We ran WC on SrLaAlO4 (I4mm) and found that its effective mass of electrons is 0.66 mₑ.
We ran r2SCAN+D3(BJ) on C6H12Se2 (P-1) and found that its effective mass of electrons is 2.60 mₑ.
When thiourea (CH4N2S) phase VI (at 6 gigapascals) is calculated with DFT (LDA), the theoretical band gap Eg is 2.6 eV.
We ran mBJ on ScInO3 (P2/m) and found that its effective mass of electrons is 0.83 mₑ.
We ran N12 on wurtzite-derived Mg2PN3 (uniaxially strained by +1.5% along [001]) and found that its theoretical lowest direct bandgap is 4.638 eV.
When PbZrO3 (Amm2) (uniaxially strained by +1.5% along [001]) is calculated with AK13, the effective mass of electrons is 0.47 mₑ.
When CaZnSi (P-6m2) is calculated with DFT (PBEsol), the elastic Debye temperature θD is 405.9 K.
We ran PBEsol+U on LuZnSn (P63/mmc) and found that its D(E) averaged from about 0.2 eV below to about 0.2 eV above EF is 0.416 states/eV per atom.
We ran PET-OMat-S (machine-learned potential) on Zr2Ta3Cr (R-3m) and found that its frequency of the lowest Γ-point optical mode (negative values denote imaginary frequencies) is 88.76 1/cm.
When Be4FeSn (F-43m) is calculated with DFT (r2SCAN), the C44 is 95.78 GPa, the Poisson's ratio from the Hill-averaged bulk and shear moduli is 0.222, the polycrystalline longitudinal elastic wave velocity vl is 7.108 km s⁻¹, the speed of sound (shear waves, polycrystal) is 4.247 km s⁻¹ and the elastic Debye temperature θD is 651.6 K.
When SnHg2ZnTe4 (R3m) is calculated with DFT (PBEsol), the atomic volume is 35 Å^3/atom.
We ran MACE-MPA-0 (machine-learned potential) on HgSnBi2 (Pmmn) (remark: without LO-TO splitting) and found that its highest Γ-point phonon frequency is 101 1/cm.
We ran hybrid DFT (HSE06) on Rb2KCrI6 (P-3m1) and found that its atomic volume is 50 Å^3/atom.
We ran PET-OMAD-S (machine-learned potential) on LaPdAl (P-6m2) (remark: doubtful: it relaxed to a cell whose proportions differ from the given one's by over 8%) and found that its C44 is 19.37 GPa and its Poisson's ratio from the Hill-averaged bulk and shear moduli is 0.433.
When TiCoNi4Al8 (P2/m) is calculated with DFT (r2SCAN), the formation energy per atom is -0.6 eV atom⁻¹.
We ran OFR2 on Co3Ga (Fm-3m) and found that its D(E) averaged from about 0.2 eV below to about 0.2 eV above EF is 0.974 states/eV per atom, its average band velocity magnitude at EF is 2.686 10⁵ m/s, its degree of spin polarisation around EF is -60.87 % and its maximum local spin moment is 1.758 Bohr magnetons.
When CoAsO4 (Pnc2) is calculated with r2SCAN+rVV10 (remark: doubtful: two programs disagree under rev-vdW-DF2), the effective mass of electrons is 1.22 mₑ.
We ran MACE-MPA-0 (machine-learned potential) on NaSrHfNbO6 (F-43m) and found that its atomic volume is 14 Å^3/atom.
We ran DFT (PBEsol) on MgSc2HfO (P4/mmm) and found that its D(E) averaged from about 0.2 eV below to about 0.2 eV above EF is 0.583 states/eV per atom.
When Ag7AuGa2Sb (Cm) is calculated with hybrid DFT (HSE06), the D(E) averaged from about 0.4 eV below to about 0.4 eV above EF is 0.261 states/eV per atom.
We ran DFT (PBEsol) on Ti3HfC3 (Cmcm) and found that its frequency of the lowest Γ-point optical mode (negative values denote imaginary frequencies) is 132.8 1/cm.
When C14H16Cl2N2O6 (P-1) (under biaxial strain of -1.2% in the (100) plane) is calculated with HSE06+D3(BJ), the theoretical lowest direct bandgap is 2.516 eV.
We ran DFT (PBEsol) on SrB2S4 (R-3) (under biaxial strain of +2% in the (0001) plane) and found that its atomic volume is 22 Å^3/atom. Measurements on unstrained SrB2S4 (R-3) find a volume of 21.93 Å³/atom (diffraction).
We ran MACE-MPA-0 (machine-learned potential) on Nb2AgTe4 (P3m1) (remark: doubtful: it includes the strain energy of another functional's geometry) and found that its formation energy per atom is -0.4 eV atom⁻¹.